Computed values

CaCoCuSi2 (I-4m2) by DFT (r2SCAN) (remark: doubtful: a missing or small moment may come from starting with too little spin, or none) → elastic stiffness coefficient c33 181.4 GPa, elastic stiffness coefficient c44 73.63 GPa
Ti3Nb2VGeSi2 (Amm2) by hybrid DFT (HSE06) (remark: doubtful: it includes the strain energy of another functional's geometry) → E_f -0.65 eV per atom
Al2Zr2TeSe (P4mm), (110) plane strained biaxially by -1% by DFT (r2SCAN) → reflectance (589 nm) 58.05 %, refractive index n (λ = 589 nm) 2.622, optical constant k at λ = 589 nm 3.447, refractive index n (λ = 193 nm) 1.568, optical constant k at λ = 193 nm 2.387
Ti2Se (P63/mmc) by PBEsol+DMFT → maximum dynamically screened moment of a d shell in the paramagnetic state 0.132 μ_B, largest instantaneous d-shell moment m_inst 1.631 μ_B, quasiparticle mass renormalization 1.216
Ga2B5N6P (R3m), -1% biaxial strain in the (0001) plane by optPBE-vdW → near-Fermi-level density of states (DOS, window half-width ≈ 0.4 eV) 0.044 states/eV per atom
ZnSiO3 (zinc metasilicate) (R3c) by hybrid DFT (HSE06) → computed E_gap 5.79 eV
YInCl6 (C2/c) by HLE17 → median optical excitation energy 9.444 eV
CrVO4-type gallium phosphate by DFT (r2SCAN) → mean atomic volume 10.3 Å^3/atom; vs measured: GaPO4 (P3121): volume = 12.74 Å³/atom (293 K, diffraction)
SnSSe (P63mc), (0001) biaxial strain, ε_∥ = +3%, ε_⊥ = 0 by r2SCAN+D3(BJ) → nearest-neighbor distance averaged over all atoms 2.662 angstrom, shortest bond length from S to its first coordination sphere 2.636 angstrom, distance from sulfur to the furthest atom in its first coordination sphere 2.636 angstrom
CuZnO2 (P3m1), +2% strain applied along the [1-100] axis by DFT (LDA) → near-Fermi-level density of states (DOS, window half-width ≈ 0.2 eV) 0.648 states/eV per atom, average Fermi velocity 2.258 10⁵ m/s, total energy per atom referenced to zero strain 1.374 meV atom⁻¹, uniaxial stress (tension positive) 2.029 GPa
ScInSe3 (R3m) by HSE06+D3(BJ) → computed E_gap 1.85 eV
Pd2AuIn (P4/mmm) by DFT (r2SCAN) → a 4.136 angstrom, cell parameter along the c axis 3.884 angstrom, volumetric mass density 13.11 g cm⁻³, nearest-neighbor distance averaged over all atoms 2.837 angstrom